Calculated properties

In experiments on In2O3 (Pbcn), a = 7.929, b = 5.482, c = 5.59 Å (powder, on the paper's own axes). In experiments on In2O3 (D5_3, Ia-3), the density is 7.179 g/cm³. PBE gives Rh2O3(II)-type In2O3 a cell parameter a of 8.086 Å, a lattice parameter b of 5.593 Å, a length of lattice vector c of 5.685 Å, a mass per unit volume of 7.172 g/cm3, an average nearest-neighbor distance of 2.171 Å and a shortest interatomic distance d_min of 2.165 Å. r²SCAN gives Hg incorporated on the Ga sublattice (site 4 of 5) in Ga5AlAs6 (#6) (1 out of 10) a cell parameter a of 6.963 Å, a lattice parameter b of 4.022 Å, a length of lattice vector c of 9.917 Å, an average of the 4 shortest interatomic distances from the doping site of 2.588 Å and a per-atom volume change ΔV/V_0 of 1.654 %. PBE predicts that In incorporated on the Mg sublattice in MgZrN2 (#166) (1 out of 7) has a cell parameter a of 3.225 Å, a length of lattice vector c of 15.55 Å, an average of the 6 shortest interatomic distances from the doping site of 2.321 Å and a per-atom volume change ΔV/V_0 of 1.073 %. r2SCAN+D3(BJ) predicts that Sb substituting for Hf in HfZrS4 (P2/m) (1 in 4) has a cell parameter a of 5.848 Å, a lattice parameter b of 3.659 Å, a length of lattice vector c of 6.351 Å, an average of the 6 shortest interatomic distances from the doping site of 2.586 Å and a per-atom volume change ΔV/V_0 of 0.974 %. rev-vdW-DF2 gives GeBi3SbTe7 (P3m1) a cell parameter a of 4.370 Å and a length of lattice vector c of 23.77 Å. r²SCAN predicts that N substituting for C (4-fold site) in WSiC2 (R3m) (1 in 14) has a cell parameter a of 3.092 Å, a length of lattice vector c of 16.75 Å, an average of the 4 shortest interatomic distances from the doping site of 1.987 Å and a per-atom volume change ΔV/V_0 of -0.682 %. PBEsol gives N incorporated on the O sublattice (next to 1 Cu and 1 La) in SrLaCuO4 (#107) (dopant: N, 25%) a cell parameter a of 3.848 Å, a length of lattice vector c of 12.23 Å, an average of the 2 shortest interatomic distances from the doping site of 2.150 Å and a per-atom volume change ΔV/V_0 of 0.311 %. PBEsol predicts that Nb incorporated on the Ti sublattice (next to 6 Al and 8 Ti) in Ti4MoAl3 (#8) (-3% biaxial strain in the (100) plane (indexed on the ordered cell), 25% Nb doping) has a cell parameter a of 10.38 Å, a lattice parameter b of 8.850 Å, a length of lattice vector c of 2.724 Å, an average of the 14 shortest interatomic distances from the doping site of 2.922 Å and a per-atom volume change ΔV/V_0 of 0.375 %. PBEsol predicts that Mg substituting for Au (next to 2 Ag, 6 Au and 4 Pd) in PdAu2Ag (P2/m) (25% Mg) has a cell parameter a of 4.868 Å, a lattice parameter b of 2.860 Å, a length of lattice vector c of 4.868 Å, an average of the 12 shortest interatomic distances from the doping site of 2.836 Å and a per-atom volume change ΔV/V_0 of -0.533 %. In experiments on unstrained LaAu2Si2 (ThCr2Si2 type, I4/mmm), a = 4.337, c = 10.18 Å (X-ray powder diffraction). PBEsol predicts that LaAu2Si2 (#139) (at a (001) biaxial strain of -1%) has a cell parameter a of 4.275 Å and a length of lattice vector c of 10.31 Å. PBE gives O incorporated on the N sublattice in Ti4C3N (#221) (1 out of 4) a cell parameter a of 4.311 Å, an average of the 6 shortest interatomic distances from the doping site of 2.210 Å and a per-atom volume change ΔV/V_0 of 0.158 %. PBEsol predicts that In2ScAlO6 (#187) has a cell parameter a of 3.363 Å and a length of lattice vector c of 12.14 Å. PBEsol predicts that HfTiSi4 (#11) has a cell parameter a of 7.166 Å, a lattice parameter b of 3.596 Å, a length of lattice vector c of 7.182 Å, a mass per unit volume of 6.277 g/cm3, an average nearest-neighbor distance of 2.517 Å and a β (conventional cell) of 104.4 deg. PBEsol gives GeSi2O6 (#21) a cell parameter a of 5.172 Å, a lattice parameter b of 9.084 Å, a length of lattice vector c of 5.695 Å, a mass per unit volume of 2.790 g/cm3, an average nearest-neighbor distance of 1.640 Å and an average distance d_avg from Si to the 4 nearest atoms of 1.626 Å. Experimentally, Na2S (Fm-3m) has a density of 1.86 g/cm³ (printed as specific gravity). PBEsol gives Na2S (#62) a cell parameter a of 7.060 Å, a lattice parameter b of 4.270 Å, a length of lattice vector c of 8.324 Å, a mass per unit volume of 2.065 g/cm3, an average nearest-neighbor distance of 2.768 Å and a shortest interatomic distance d_min of 2.721 Å. PBE predicts that InAlZnO4 (#160) has a cell parameter a of 3.290 Å, a length of lattice vector c of 25.92 Å, a mass per unit volume of 5.561 g/cm3, an average nearest-neighbor distance of 1.968 Å and an average distance d_avg from Al to the 5 nearest atoms of 1.899 Å. r2SCAN+D3(BJ) gives vanadium incorporated on the Sn sublattice in SnZrS2Se2 (#156) (1 out of 4) a cell parameter a of 3.718 Å, a length of lattice vector c of 11.95 Å, an average of the 6 shortest interatomic distances from the doping site of 2.495 Å and a per-atom volume change ΔV/V_0 of -2.058 %. r²SCAN gives O incorporated on the N sublattice (site 1 of 5) in YSc2In2N5 (#44) (1 out of 15) a cell parameter a of 3.280 Å, a lattice parameter b of 4.693 Å, a length of lattice vector c of 16.34 Å, an average of the 6 shortest interatomic distances from the doping site of 2.357 Å and a per-atom volume change ΔV/V_0 of 0.101 %. PBEsol predicts that Cd substituting for Al (next to 3 As and 1 P) in Al2PAs (R3m) (1 in 14) has a cell parameter a of 3.941 Å, a length of lattice vector c of 19.58 Å, an average of the 4 shortest interatomic distances from the doping site of 2.556 Å and a per-atom volume change ΔV/V_0 of 1.102 %. PBEsol predicts that PtPd2NiGe4 (Pm) has a cell parameter a of 5.625 Å, a lattice parameter b of 3.582 Å, a length of lattice vector c of 6.055 Å, a mass per unit volume of 10.30 g/cm3, an average nearest-neighbor distance of 2.439 Å and a β (conventional cell) of 90.17 deg. rev-vdW-DF2 predicts that Bi incorporated on the Cd sublattice in PbCdSSe (#156) (1 out of 9) has a cell parameter a of 4.070 Å, a length of lattice vector c of 7.088 Å, an average of the 6 shortest interatomic distances from the doping site of 2.888 Å and a per-atom volume change ΔV/V_0 of 1.459 %. r²SCAN gives Cd3ZnS4 (P-43m) a cell parameter a of 5.761 Å. PBEsol predicts that VNiSi (#216) has a cell parameter a of 5.431 Å, a mass per unit volume of 5.710 g/cm3, an average nearest-neighbor distance of 2.352 Å and a shortest interatomic distance d_min of 2.352 Å. PBEsol gives Al substituting for Si in Ge3Si (P3m1) (1 in 9) a cell parameter a of 3.959 Å, a length of lattice vector c of 6.563 Å, an average of the 4 shortest interatomic distances from the doping site of 2.458 Å and a per-atom volume change ΔV/V_0 of 0.496 %.